Calculated properties

Q: What does DFT-PBE give for a neutral Cr-on-Ca antisite defect (CrCa) in zircon-type CaCrO4 (36-atom cell, from the pure elements)?
A: The formation energy E_f is 4.8 eV.

Q: What does DFT-PBE give for a (100)-oriented surface of MoTa (Cmmm, orthorhombic) (11.2 Å film) (remark: doubtful: it includes the strain energy of another functional's geometry)?
A: The surface energy σ is 3.2 J m-2.

Q: What does DFT-r2SCAN give for the neutral Si vacancy (VSi) in C3NbSiTa3 (Immm, orthorhombic) (32-atom cell)?
A: The average DOS within approximately ±0.4 eV of the Fermi level is 0.373 states/eV per atom.

Q: What does DFT-PBEsol give for Ti3Zr3N4 (Cm)?
A: The mass density is 6.164 g/cm^3, the mean NN distance is 2.102 Å, the lattice parameter a is 15.53 Å, the lattice constant b is 3.089 Å, the c-axis lattice parameter is 5.386 Å and the interaxial angle β in the conventional cell is 99.27 degrees.

Task: estimate the DFT-PBE result for a neutral Al-on-P antisite defect (AlP) in ordered Al0.25In0.75P (P-43m, cubic) (32-atom cell, from the pure elements).
Answer: formation energy E_f 3.1 eV

Task: estimate the MACE-MPA-0+D3(BJ) (machine-learned potential) result for MoS3Se3W2 (Cm, monoclinic).
Answer: arithmetic mean of the Voigt and Reuss shear moduli 42.15 GPa, aggregate Young's modulus Y (VRH) 104.2 GPa and Voigt-Reuss-Hill Poisson ratio ν_VRH 0.236

Task: estimate the PBE+D3(BJ) result for a 2D sheet of PdPtS4 (P2/m, monoclinic) (2 layers).
Answer: ionization energy 5.4 eV

Task: estimate the DFT-PBEsol result for the neutral O vacancy (VO) in IrO2 (P42/mnm, tetragonal) (24-atom cell, O-rich).
Answer: formation energy E_f 3.6 eV

Task: estimate the revTPSS result for a neutral W-on-Ti antisite defect (WTi) in Al6TiW (P4/mmm, tetragonal) (32-atom cell, from the pure elements) (remark: doubtful: it includes the strain energy of another functional's geometry).
Answer: formation energy E_f 1.2 eV

Q: What does HSE06@PBE give for a (010)-oriented surface of ordered In0.5Al0.5N (Pna21, orthorhombic) (10.0 Å film)?
A: The calculated lowest direct band-gap energy E_dir is 2.371 eV.
In experiments on In0.5Al0.5N (alloy, wurtzite, P63mc), the optical gap is 2.56 eV (film, sputtered on sapphire, degenerate n-type 10^20-10^21 cm-3, Burstein-Moss shifted).

Q: What does DFT-PBEsol give for the (11-20) surface of Pb2TeS (R-3m) (4.4 Å film)?
A: The mean NN distance is 2.778 Å, the distance between the top and bottom atomic planes of the slab is 2.300 Å and the shortest interatomic distance is 2.696 Å.

Task: estimate the rev-vdW-DF2 result for a sheet of Ge2SSe (Pmc21) (3 layers) (remark: doubtful).
Answer: ionization energy 4.6 eV
When Ge2SSe (alloy, Pnma) is measured, the ionisation energy is 5.6 eV (XPS).

Task: estimate the DFT-PBEsol result for a neutral native S interstitial (S_i) in Mg2Pb3S6Sn (P3m1, trigonal) (36-atom cell, from the pure elements).
Answer: formation energy E_f 1.1 eV

Q: What does DFT-PBE give for the neutral Si vacancy (VSi) (site 1 of 2) in ordered Ge0.25Si0.75O2 (P2/m, monoclinic) (48-atom cell) (remark: doubtful: the moment doesn't fit the electron count, so bands are partly filled on this k-mesh)?
A: The total magnetic moment per cell is 3.023 μ_B and the maximum site-projected spin moment is 0.368 μ_B.

Q: What does PBE+rVV10L give for ordered PbS0.5Se0.5 (P3m1, trigonal) (remark: doubtful: it includes the strain energy of another functional's geometry)?
A: The formation energy from the elements is -0.4 eV atom⁻¹.

Task: estimate the DFT (LDA) result for a (010)-oriented surface of AlGa3N3P (Cm, monoclinic) (8.3 Å film).
Answer: electron affinity 4.1 eV

Q: What does DFT-PBE give for Cd2F6Sn (I4/mmm, tetragonal)?
A: The formation energy from the elements is -2.2 eV atom⁻¹.

Q: What does DFT-PBEsol give for a (110)-oriented surface of B1 ClNa (4.0 Å film)?
A: The ionization energy is 6.5 eV.
Experimentally, ClNa (Fm-3m) has an ionisation energy of 8.54 eV (photoelectric threshold).

Q: What does DFT-PBE give for AuCu3Sn4 (P-3m1, trigonal)?
A: The mass density is 8.772 g/cm^3, the mean NN distance is 2.652 Å, the lattice parameter a is 4.255 Å, the c-axis lattice parameter is 10.41 Å, the average distance between Cu and its 8 nearest neighbours is 2.708 Å and the average distance between Au and its 8 nearest neighbours is 2.825 Å.

Task: estimate the DFT-PBEsol result for the (100) surface of RuP (Pnma) (11.0 Å film).
Answer: average DOS within approximately ±0.2 eV of the Fermi level 0.711 states/eV per atom

Q: What does DFT-PBEsol give for an Ir dopant on a Pt site (IrPt) in Al2CuPt (P4/mmm, tetragonal) (25% Ir)?
A: The average DOS within approximately ±0.4 eV of the Fermi level is 0.281 states/eV per atom.

Task: estimate the DFT-PBE result for the (001) surface of simple cubic Ge (Pm-3m) (16.3 Å film).
Answer: calculated band gap 0.0 eV

Q: What does DFT (LDA) give for a 2D sheet of BN (P-6m2, hexagonal) (2 layers) (remark: doubtful)?
A: The electron affinity is 1.8 eV.
In the lab, BN (cubic, F-43m) shows an electron affinity of -0.3 eV.

Q: What does r2SCAN+D3(BJ) give for a neutral H interstitial in wurtzite GaN (P63mc) (under +1% of biaxial strain in the (0001) plane, 36-atom cell, N-rich) (remark: doubtful: it includes the strain energy of another functional's geometry)?
A: The formation energy E_f is 3.3 eV.